DFT results

DFT-r2SCAN gives Ba2Mg3Si (R-3m) a ρλ product along [001] of 13.71 10⁻¹⁶ Ω m².
DFT-PBEsol predicts that zinc-blende Si$_{0.5}$Ge$_{0.5}$ (F$\bar{4}$3m, cubic) (remark: without LO-TO splitting) has a top zone-centre optical mode of 407 cm⁻¹. As measured, Si0.5Ge0.5 (diamond-type random alloy, Fd-3m) has a highest zone-centre phonon of 490 cm⁻¹ (film, 300 K, Raman scattering).
OFR2 predicts that Hf3TiN4 (I4/mmm) has a theoretical band gap of 0.00 eV.
MGGAC predicts that rhombohedral CsRb2CeCl6 (R3, #146) has a maximum site-projected spin moment of 1.045 μ_B.
MS1 predicts that As2Te2Se (P21/m) has a volume of 28.5 Å3/atom.
DFT (LDA) predicts that TaNiCu (P$\bar{6}$m2, hexagonal) has a volume of 12.6 Å3/atom.
DFT-PBEsol predicts that ordered In$_{0.5}$Ga$_{0.5}$S (P2$_{1}$/m, monoclinic) ((010) biaxial strain, ε$_{∥}$ = +2.4%, ε$_{⊥}$ = 0) (remark: without LO-TO splitting) has a top zone-centre optical mode of 406 cm⁻¹.
r2SCAN+D3(BJ) predicts that SiSTe (R$\bar{3}$m, rhombohedral) ((0001) biaxial strain, ε = -1.5%) has a lattice parameter a of 3.461 Å, a unit-cell parameter c of 38.15 Å, a mass density of 4.728 g/cm³, a mean distance to the closest neighbouring atom of 2.455 Å, a shortest Si nearest-neighbour distance of 2.355 Å and a distance from silicon to the furthest atom in its first coordination sphere of 2.355 Å.
HSE06+D3(BJ) gives AsSe$_{2}$S$_{3}$F (P1, triclinic) (remark: doubtful: it relaxed to a cell whose proportions differ from the given one's by over 8%) a ΔH$_{f}$ of -0.39 eV per atom.
DFT-HSE06 predicts that cubic ZnSe ((110) biaxial strain, ε = -2%) has a theoretical smallest direct gap of 2.435 eV. When unstrained ZnSe (F-43m) is measured, the band gap is 2.67 eV (300 K, direct).
OFR2 predicts that In$_{4}$NP$_{2}$As (Pmm2, orthorhombic) has a ΔH$_{f}$ of -0.19 eV per atom.
PET-MAD-S 1.6+D3(BJ) (machine-learned potential) predicts that HfSn$_{2}$O$_{6}$ (P$\bar{3}$1m, trigonal) (-1.2% [0001] uniaxial strain) (remark: without LO-TO splitting) has a top zone-centre optical mode of 743 cm⁻¹.
mTASK gives YScIn2N4 (Cm) a directional harmonic mean hole mass ⟨1/m$_{h}$*⟩⁻¹ of 0.549 m_0.
DFT-r2SCAN predicts that LiSbSe2 (R-3m) has a directional harmonic mean hole mass ⟨1/m$_{h}$*⟩⁻¹ of 0.727 m_0.
DFT-PBEsol predicts that LaY$_{4}$Au (P4/mmm, tetragonal) has a mass density of 6.662 g/cm³, a mean distance to the closest neighbouring atom of 3.303 Å, a lattice parameter a of 3.601 Å, a unit-cell parameter c of 13.29 Å and an average nearest-neighbor distance at the 8-coordinate Au site of 3.061 Å.
vdW-DF2 predicts that Ba2Au (P-3m1) (+4.5% shear strain between [11-20] and [0001]) has a theoretical band gap of 0.00 eV.